DFT results

- V5Ru [Cmmm]: DFT-PBEsol computed energy gap 0.00 eV
- SrCaMg4In2O2 [P4/mmm], 1/1 SL: DFT-r2SCAN computed energy gap 0.00 eV
- Zr2PdPtCu2In2 [P-4m2], 1 + 1 superlattice: DFT-r2SCAN density of states within about 0.4 eV of the Fermi energy 0.407 states/eV per atom
- Ir2Co3Ni3 [Pmn21], 2/2 SL: DFT-PBEsol density of states within about 0.4 eV of the Fermi energy 1.226 states/eV per atom, near-EF spin polarization -28.36 %, largest local magnetic moment (spin contribution) 1.737 μ_B
- Hf2Pd2Ni2ZnGa [P-4m2], 1 + 1 superlattice: DFT-r2SCAN formation enthalpy -0.58 eV atom⁻¹
- Te2As2S, 2D sheet, parallel bilayer, Te-on-S stacking: r²SCAN+D3(BJ) interlayer binding energy of the bilayer 0.346 J m⁻²
- Cd2HfAlPd4 [P4/mmm], 1/1 SL: optB86b-vdW computed energy gap 0.00 eV
- AgAuO2 [P21/m], 2 + 2 superlattice: r²SCAN+D3(BJ) average distance from Au to its 2 nearest neighbors 2.026 Å, average distance from Ag to its 2 nearest neighbors 2.058 Å
- CuAsSe [Pnma]: DFT-r2SCAN formation enthalpy -0.18 eV atom⁻¹
- fluorite-type SnO2 [Fm-3m]: MACE-MPA-0 (machine-learned potential) volume per atom 11.0 Å³/atom [expt.: SnO2 (P42/mnm): volume 11.92 Å³/atom (diffraction)]
- IrGaSi [P2/m], 1 + 1 superlattice: DFT-r2SCAN density of states within about 0.4 eV of the Fermi energy 0.305 states/eV per atom
- Ti2Ta2NbWCo2 [P-4m2], 1/1 SL: r²SCAN+rVV10 density of states within about 0.4 eV of the Fermi energy 0.755 states/eV per atom
- HfZrTi2Se2Te6 [Pm], 1 + 1 superlattice: HSE06+D3(BJ) computed energy gap 0.00 eV
- ScGaNb2O8 [P2], 1/1 SL: DFT-HSE06 volume per atom 11.1 Å³/atom
- InGaBiAs [Pmm2], 1/1 SL: PET-MAD-S 1.6 (machine-learned potential) elastic Debye temperature θD 206.6 K
- CdHgSeS [R-3m], 2/2 SL: DFT-r2SCAN volume per atom 22.0 Å³/atom
- ordered Mo0.5W0.5O3 [P3], 1/1 SL: DFT (LDA) electron effective mass m* 1.07 m0
- MoPt3 [Pm-3m]: DFT-PBEsol volume per atom 15.1 Å³/atom
- ordered InSb0.5As0.5 [P4/nmm], 2/2 SL: DFT-r2SCAN density of states within about 0.4 eV of the Fermi energy 0.505 states/eV per atom
- BaSrCd2Sb4 [P4/nmm], 2/2 SL: PET-OMAD-S (machine-learned potential) volume per atom 29.6 Å³/atom
- ordered MnAl0.5In0.5 [P4/mmm]: PBEsol+SOC density of states within about 0.4 eV of the Fermi energy 0.613 states/eV per atom, largest local magnetic moment (spin contribution) 2.576 μ_B, largest single-atom μ_orb (magnitude) 0.021 μ_B
- antiperovskite Sr3SnO: BEEF-vdW formation enthalpy -1.55 eV atom⁻¹
- CuAl4 [C2/m]: DFT-r2SCAN volume per atom 14.9 Å³/atom
- Pt2CuAl3 [Cmmm]: DFT-r2SCAN formation enthalpy -0.78 eV atom⁻¹